Task: estimate the PBE result for a neutral Si vacancy in A15 Mo3Si (space group Pm-3n) (32-atom cell).
Answer: near-Fermi-level density of states (DOS, window half-width ≈ 0.4 eV) 0.498 states/eV per atom

Task: estimate the PBEsol result for the monoclinic Ni3Pd2(001) surface (space group C2/m, monoclinic) (film thickness 10.9 Å).
Answer: near-Fermi-level density of states (DOS, window half-width ≈ 0.2 eV) 1.667 states/eV per atom, spin polarization P close to the Fermi level -80.58 % and maximum local spin moment 0.876 Bohr magnetons

Task: estimate the r2SCAN result for a neutral Sb vacancy in SbNbO4 (space group Pna21) (48-atom cell).
Answer: mean radial shift ⟨Δr⟩ of the defect's first neighbours (negative if inward) 0.217 angstrom and maximum host-atom displacement 0.999 angstrom

Task: estimate the PBEsol result for tetragonal NbScSi4 (space group I4/mmm, tetragonal).
Answer: lattice parameter a 5.092 angstrom and lattice constant c 7.926 angstrom

Q: What does r2SCAN give for the cubic HfTe2(001) surface (space group Fd-3m, cubic) (film thickness 5.6 Å)?
A: The surface energy σ is 0.4 J/m^2.

Task: estimate the PBE result for tetragonal NbGaO4 (space group I-4m2, tetragonal).
Answer: calculated smallest valence-to-conduction band gap at the same k-point 2.135 eV

In the lab, bulk Ta2N (phase not stated) shows a band gap of 0 eV (metallic, no gap).
Task: estimate the PBEsol result for the tetragonal Ta2N(110) surface (space group I41/amd, tetragonal) (film thickness 6.2 Å).
Answer: calculated energy gap 0.0 eV

Measurements on the (001) surface of Cu (Fm-3m) find a work function of 4.59 eV (fcc, single crystal, (001) face).
Q: What does r2SCAN+rVV10 give for the (001) surface of Cu (space group Fm-3m) (8.9 Å film)?
A: The electron work function is 4.6 eV.

Q: What does PBE give for the tetragonal IrRu(110) surface (space group P4/mmm, tetragonal) (film thickness 9.5 Å)?
A: The surface energy σ is 3.3 J/m^2.

Task: estimate the LDA result for a 2D slab of trigonal Sn3SSe5 (space group P31m, trigonal) (1L).
Answer: cleaving energy 0.3 J/m^2

Task: estimate the PET-OMAD-S (machine-learned potential) result for orthorhombic BiZnBa2Sb (space group Ima2, orthorhombic).
Answer: compression modulus 30 GPa

In the lab, ZnNi (P4/mmm) shows a volume of 12.19 Å³/atom (diffraction).
Q: What does PBE give for L10 ZnNi?
A: The volume is 12 A^3/atom.